At the optB88-vdW level, CuFeSe2 in P-42m, No. 111 shows a volume of 21 Å³/atom. As measured, CuFeSe2 (P-42c) has a volume of 21.12 Å³/atom (diffraction).
At the rev-vdW-DF2 level, higher manganese silicide Mn15Si26 shows a net magnetic moment of 0.0 μB/atom.
At the DFT (PBE) level, Mn3Al2Si3O12 in Ia-3d shows a spin moment of Mn of 4.25 μB.
At the revPBE level, NaCl-type TmTe (explicit 4f valence electrons) (remark: without LO-TO splitting) shows a highest zone-center phonon frequency of 111 cm-1. Measurements on it find a zone-centre TO phonon of 115 cm⁻¹ (IR reflectivity).
At the SCAN level, AlB2-type MgB2 shows an elastic constant C33 of 275 GPa, an elastic constant C44 of 75.2 GPa and an elastic constant C66 of 198 GPa.
At the DFT-LDA level, Ti2AlC MAX phase in P63/mmc shows a volume of 13 Å³/atom.
At the r2SCAN+rVV10 level, spinel CdCr2Se4 in Fd-3m, No. 227 shows a bulk modulus of 76 GPa. Measurements on it find a bulk modulus of 81 GPa (powder, 300 K, synchrotron XRD in helium).
According to CAM-B3LYP, Cs4Ge(P2Se6)2 in Pca2_1, No. 29 (structure from r2SCAN with the rVV10 vdW correction) has a computed least direct gap of 4.70 eV.
According to BEEF-vdW, δ-Er2S3 in P2_1/m, No. 11 has a volume of 24 Å³/atom. In experiments on it, the volume is 22.95 Å³/atom (diffraction).
At the PBE+D3 level, GdFeO3 perovskite shows a bulk modulus of 172 GPa. Experiment gives it a bulk modulus of 182 GPa (GdFeO3-type perovskite, isothermal, from high-pressure compression).
According to HSE06 hybrid DFT, SrBi2Nb2O9 in Cmc2_1, No. 36 (based on the r2SCAN crystal structure) has a computed band gap of 3.6 eV. As measured, it has a band gap of 3.43 eV (orthorhombic).
At the r2SCAN, corrected for spin-orbit coupling level, alpha-WB shows a formation energy of -0.4 eV/atom. As measured, it has a formation enthalpy of -63 kJ/mol (α, tetragonal Bg α-MoB-type, 298 K).
At the r2SCAN0 level, orthorhombic BeSiN2 in Pna2_1, No. 33 shows a bulk modulus of 248 GPa.
According to DFT (PBE), Cs2AgInCl6 double perovskite in Fm-3m has a lattice constant a of 10.664 Å. Measurements on Cs2AgInCl6 (Fm-3m) find a = 10.47 Å (cubic double perovskite (elpasolite), 300 K, powder XRD).
At the B3LYP level, Pb2NbO2(SeO3)2Cl in P21 (on the r2SCAN structure) shows a computed least direct gap of 4.12 eV.
At the QSGW level, erlichmanite (OsS2) (based on the r2SCAN crystal structure) shows a computed least direct gap of 1.41 eV.
At the rev-vdW-DF2 level, PbCl2-type ThS2 in Pnma, No. 62 shows a lattice constant a of 7.256 Å, a lattice constant b of 4.261 Å and a lattice constant c of 8.630 Å. In experiments on it, a = 7.263, b = 4.267, c = 8.617 Å (diffraction, on the paper's own axes).
At the r2SCANh level, MAX-phase Ti2GeC shows an elastic constant C33 of 314 GPa, an elastic constant C44 of 133 GPa and an elastic constant C66 of 113 GPa.
According to r2SCAN+D4, Cs2MgSn3Se8 in P212121 has a volume of 34 Å³/atom. Experiment gives it a volume of 33.29 Å³/atom (293 K, diffraction).
According to HSE06+D3, m-LaNbO4 has a static dielectric constant of 22. As measured, it has a static permittivity of 20 (ceramic, microwave frequency).
At the r2SCAN meta-GGA level, rutile CoF2 shows a lattice constant a of 4.663 Å and a lattice constant c of 3.185 Å. As measured, it has a = 4.695, c = 3.18 Å (rutile).
According to CAM-B3LYP, Li2EuGeS4 in I-42m, No. 121 (based on the r2SCAN crystal structure) has a computed band gap of 5.2 eV. When it is measured, the band gap is 2.54 eV.
At the r2SCAN+rVV10 level, B1 LiH shows a cohesive energy of 2.46 eV per atom. Measurements on LiH (Fm-3m) find a cohesive energy of 112.1 kcal/mol (atomization energy per formula unit).
According to BLYP, calcite-type VBO3 in R-3c has a lattice constant a of 4.675 Å and a lattice constant c of 14.867 Å. Measurements on it find a = 4.573, c = 14.32 Å (diffraction).
According to rVV10, hexagonal Laves phase YOs2 has a formation energy of -0.3 eV/atom. Experimentally, it has a formation enthalpy of -0.257 eV/atom (powder, direct synthesis calorimetry at 1473 K).
At the PBE0 level, Sb2O5 in C2/c, No. 15 shows a formation energy of -1.3 eV/atom. In the lab, Sb2O5 (C2/c) shows a formation enthalpy of -230 kcal/mol (291 K).
At the B3LYP level, pyrochlore Y2Ti2O7 shows a computed band gap of 4.7 eV.
According to BEEF-vdW, TlCl in Pm-3m, No. 221 (remark: without LO-TO splitting) has a highest zone-center phonon frequency of 23 cm-1. Experiment gives TlCl (Pm-3m) a zone-centre TO phonon of 63.71 cm⁻¹.
According to RPBE, BSb in F-43m has a lattice constant a of 5.309 Å.
According to HSE06+D3, scheelite SrWO4 in I4_1/a, No. 88 has a computed least direct gap of 6.17 eV.
At the rev-vdW-DF2 level, Ce3Ga3Ge2O10S3 in P-62c, No. 190 shows a volume of 16 Å³/atom.
According to DFT (PBE), beta-PbF2 has a formation energy of -2.4 eV/atom. Experiment gives PbF2 (Fm-3m) a formation enthalpy of -676.13 kJ/mol, or -2.3359 eV/atom (beta).